First-principles data

## NbW4C5 (Amm2)
HSEsol results
V/N: 10.3 Å³/atom

## In4CuNi (P4/mmm)
PET-OMat-S (machine-learned potential) results
V/N: 20.8 Å³/atom

## gamma-magnesium orthogermanate, -1.5% axial strain in the [001] direction
DFT-r2SCAN results
V/N: 10.0 Å³/atom
lab value: unstrained Mg2GeO4 (Fd-3m): volume = 10.01 Å³/atom (diffraction)

## CsRbKIrBr6 (F-43m)
rev-vdW-DF2 results
V/N: 34.5 Å³/atom

## ZrCu2S3 (C2/m)
SG4 results
V/N: 18.0 Å³/atom

## Ga2CuAgSe4 (I-42m)
r2SCAN+D3(BJ)-ATM results
V/N: 23.0 Å³/atom

## ZnCuPt2 (Fm-3m)
DFT-HSE06 results
V/N: 13.8 Å³/atom

## L12 Pt3Ag (Pm-3m), +1.6% uniaxial strain along [001]
DFT-r2SCAN results
V/N: 15.7 Å³/atom
lab value: unstrained Pt3Ag (Pm-3m): volume = 14.83 Å³/atom (diffraction)

## Ni4N (Pm-3m), +1.2% biaxial strain in the (001) plane
DFT-PBEsol results
V/N: 10.1 Å³/atom

## Ga2YLa (Amm2)
DFT-r2SCAN results
V/N: 26.2 Å³/atom

## paramontroseite VO2 (Pnma)
DFT-PBEsol results
V/N: 10.4 Å³/atom
lab value: volume = 11.21 Å³/atom (diffraction)

## Ag3SbO4 (P-43n)
DFT-r2SCAN results
V/N: 15.4 Å³/atom

## B2 nickel monoaluminide (Pm-3m)
DFT-r2SCAN results
V/N: 11.7 Å³/atom
lab value: volume = 11.96 Å³/atom (diffraction)

## magnesium selenate (I-4)
revTPSS results
V/N: 19.1 Å³/atom

## ZnRh2NiC (P4/mmm)
DFT-r2SCAN results
V/N: 12.0 Å³/atom

## GaCuGe (F-43m)
DFT-PBEsol results
V/N: 16.2 Å³/atom